DFT results

Task: estimate the DD-RSH-CAM result for tetragonal Ga<sub>2</sub>AlN<sub>3</sub> (gallium aluminum nitride) in #119 (-1.5% equibiaxial strain in (110)).
Answer: computed smallest direct gap 4.389 eV
As measured, Ga2AlN3 (alloy, P63mc) has a band gap of 4.09 eV (film, photoluminescence peak).

Task: estimate the DFT-r2SCAN result for In4Al3Sb4As3 in R3m.
Answer: computed energy gap 0.00 eV

Task: estimate the optB86b-vdW result for W4Rh in R-3m.
Answer: formation enthalpy 0.16 eV atom⁻¹

Q: What does DFT-PBEsol give for tetragonal Zr-Nb-Zn compound Zr<sub>3</sub>NbZn<sub>2</sub> in #123?
A: The D<sub>calc</sub> is 7.438 g cm⁻³, the mean distance to the closest neighbouring atom is 2.883 angstrom, the cell length a is 3.389 angstrom, the length of lattice vector c is 9.669 angstrom and the mean distance d<sub>avg</sub> of the 14 nearest atoms from the Zn site is 3.074 angstrom.

Q: What does DFT-HSE06 give for monoclinic CdHgZn<sub>2</sub>Te<sub>4</sub> (cadmium mercury zinc telluride) in #8 (+1% [100] uniaxial strain)?
A: The computed energy gap is 1.20 eV.

Q: What does MACE-MPA-0+D3(BJ) (machine-learned potential) give for monoclinic LaCuO<sub>2</sub> (lanthanum copper oxide) in #12?
A: The atomic volume is 18.0 Å³/atom.
When LaCuO2 (R-3m) is measured, the volume is 18.10 Å³/atom (diffraction).

Q: What does DFT-r2SCAN give for cubic Ba-In compound BaIn<sub>2</sub> in #227?
A: The density of states within about 0.2 eV of the Fermi energy is 0.590 states/eV per atom, the intraband plasma frequency ω<sub>p</sub> (isotropic average) is 5.101 eV and the directionally averaged resistivity–mean free path product is 14.36 10⁻¹⁶ Ω m².

Task: estimate the DFT-HSE06 result for tetragonal NaPbTeF in #129 (under 6 GPa pressure).
Answer: computed smallest direct gap 2.090 eV

Task: estimate the r2SCAN+D3(BJ) result for trigonal Sc<sub>3</sub>In<sub>2</sub>GaN<sub>6</sub> (scandium indium gallium nitride) in #156 (strained +1.12% in shear between [1-100] and [0001]).
Answer: average ε<sub>∞</sub> 6.258 and orientationally averaged refractive index in the long-wavelength limit 2.502

Task: estimate the r2SCAN+SOC result for orthorhombic Zr<sub>3</sub>WN<sub>4</sub> (zirconium tungsten nitride) in #25.
Answer: atomic volume 11.4 Å³/atom

Q: What does DFT-PBEsol give for rhombohedral In<sub>5</sub>Al<sub>2</sub>AsSb<sub>6</sub> in #160?
A: The lowest zone-centre optic mode frequency (negative when imaginary) is 21.36 cm^-1.

Q: What does optB86b-vdW give for hexagonal AuCN in #183?
A: The atomic volume is 16.5 Å³/atom.

Q: What does PBEsol+D3 give for cubic RbMgCl<sub>3</sub> (rubidium magnesium chloride) in #221 (+1% (110) biaxial strain, out-of-plane dimension fixed) (remark: without LO-TO splitting)?
A: The highest phonon wavenumber at q = 0 (without LO–TO splitting) is 280 cm^-1.

Q: What does DFT-r2SCAN give for Mn6FeCoNi4 in I4/mmm?
A: The density of states within about 0.4 eV of the Fermi energy is 0.436 states/eV per atom, the degree of spin polarisation around E<sub>F</sub> is 47.84 %, the maximum local spin moment is 3.792 μ_B and the mixing enthalpy with respect to P4/mmm Mn<sub>3</sub>FeNi<sub>2</sub> and P4/mmm Mn<sub>3</sub>CoNi<sub>2</sub> is 10.73 meV/atom.

Task: estimate the PET-OMat-S (machine-learned potential) result for cubic Nb-Co-Ga compound NbCo<sub>4</sub>Ga in #216.
Answer: formation enthalpy -0.14 eV atom⁻¹

Task: estimate the DFT (LDA) result for SnPt2S2Te4 in C2/m.
Answer: density of states within about 0.4 eV of the Fermi energy 0.296 states/eV per atom

Task: estimate the DFT-r2SCAN result for orthorhombic Al<sub>5</sub>As<sub>3</sub>Se<sub>3</sub> in #25.
Answer: reciprocal of the direction-averaged inverse hole effective mass 0.981 m0

Task: estimate the DFT-HSE06 result for SnSiGe2 in R3m (+3% biaxial strain in the (0001) plane, other dimensions held).
Answer: density of states within about 0.2 eV of the Fermi energy 0.019 states/eV per atom

Task: estimate the optPBE-vdW result for monoclinic SnF<sub>2</sub>Cl<sub>2</sub> in #13 (under 4.5 GPa pressure).
Answer: computed smallest direct gap 2.063 eV

Task: estimate the PET-OMat-S (machine-learned potential) result for L12 CoPt<sub>3</sub> (+3% (001) biaxial strain, out-of-plane dimension fixed).
Answer: E(ε) − E(0) 35.98 meV/atom and ⟨σ<sub>∥</sub>⟩ (tension positive) 12.32 GPa

Q: What does DFT-PBEsol give for tetragonal Ti<sub>2</sub>FeIr<sub>2</sub>PdAl<sub>2</sub> in #115 (-2% equibiaxial strain in (001))?
A: The density of states within about 0.2 eV of the Fermi energy is 0.422 states/eV per atom, the degree of spin polarisation around E<sub>F</sub> is -8.13 %, the maximum local spin moment is 0.425 μ_B, the E(ε) − E(0) is 3.662 meV/atom and the ⟨σ<sub>∥</sub>⟩ (tension positive) is -1.633 GPa.

Task: estimate the DFT-r2SCAN result for Al4P3As in R-3m.
Answer: atomic volume 16.6 Å³/atom

Q: What does PET-OMAD-S (machine-learned potential) give for rhombohedral In<sub>5</sub>Ga<sub>2</sub>As<sub>7</sub> (indium gallium arsenide) in #160?
A: The atomic volume is 26.7 Å³/atom.

Task: estimate the DFT-HSE06 result for tetragonal Ca-Ga compound CaGa<sub>6</sub> in #123 (using the SrGa<sub>6</sub> cell parameters).
Answer: computed energy gap 0.00 eV

Q: What does rev-vdW-DF2 give for monoclinic InGaPSb in #6?
A: The formation enthalpy is -0.13 eV atom⁻¹.

Q: What does DFT-HSE06 give for In5N4P in R3m?
A: The density of states within about 0.2 eV of the Fermi energy is 0.060 states/eV per atom.

Q: What does TPSS give for IrNiSi4 in R-3m?
A: The formation enthalpy is -0.39 eV atom⁻¹.

Task: estimate the DFT (LDA) result for orthorhombic AlNbO<sub>4</sub> (aluminum niobium oxide) in #65.
Answer: computed smallest direct gap 1.364 eV

Q: What does DFT-r2SCAN give for orthorhombic Co<sub>2</sub>C (cobalt carbide) in #58 (-0.75% equibiaxial strain in (001))?
A: The cell length a is 4.288 angstrom, the unit-cell parameter b is 4.290 angstrom, the length of lattice vector c is 2.871 angstrom, the D<sub>calc</sub> is 8.170 g cm⁻³, the mean distance to the closest neighbouring atom is 1.869 angstrom and the minimum first-shell distance around C is 1.869 angstrom.
When Co2C (Pnnm) is measured, a = 4.465 Å (powder, on the paper's own axes). When unstrained Co2C (Pnnm) is measured, the density is 7.651 g/cm³ (X-ray).

Task: estimate the DFT-r2SCAN result for trigonal VCr<sub>2</sub>SiC<sub>4</sub> in #156 (remark: without LO-TO splitting).
Answer: highest phonon wavenumber at q = 0 (without LO–TO splitting) 769 cm^-1

Task: estimate the DFT (LDA) result for orthorhombic ZnCd<sub>2</sub>STe<sub>2</sub> in #21.
Answer: lowest zone-centre optic mode frequency (negative when imaginary) 19.19 cm^-1

Q: What does DFT-r2SCAN give for Hf4Nb4ZnIn in Cmmm?
A: The compression modulus is 129 GPa.